Simulation summary

Crystal, Symmetry, System, measured, Functional, Average volume per atom [Å^3/atom]
trigonal PbMg2I6, No. 162, -, -, r2SCAN+rVV10, 37.5
CsCl-type sodium fluoride, -, -, "NaF (Fm-3m): volume 12.49 Å³/atom (341 K, diffraction)", r²SCAN, 10.9
tetragonal CsCo2Sb2, No. 139, spin polarisation off, -, r2SCAN+rVV10, 25.0
cubic NpAu2Pb, No. 225, -, -, r²SCAN, 23.3
orthorhombic RbCdHfF7, No. 63, -, -, r²SCAN, 16.0
half-Heusler LuNiSb, F-43m, -, volume 20.04 Å³/atom (diffraction), r²SCAN, 20.1
trigonal TiNb7B8S8, No. 156, -, -, r²SCAN, 14.5
tetragonal Hf2Sb3Te, No. 129, -, -, r2SCAN+rVV10, 24.3